vdW-DF3-opt2 predicts that fcc elemental lead has an a-axis length of 4.986 Å. Measurements on it find a = 4.95 Å (cF4, 298 K).
LAK predicts that C15 HfZn2 (Fd-3m) has an a-axis length of 7.399 Å. Measurements on it find a = 7.32 Å (experimental value quoted from Drašner and Blažina).
r²SCAN+D4 gives LuNiC$_{2}$ (Amm2) an a-axis length of 3.446 Å, a unit-cell parameter b of 4.449 Å and a c-axis length of 5.909 Å. Experiment gives it a = 3.45, b = 4.479, c = 5.986 Å (295 K, powder X-ray diffraction, on the paper's own axes).
DFT (PBE) gives Ruddlesden–Popper Sr$_{3}$Ti$_{2}$O$_{7}$ an a-axis length of 3.932 Å and a c-axis length of 20.469 Å. Measurements on it find a = 3.899, c = 20.308 Å (Ruddlesden-Popper n=2).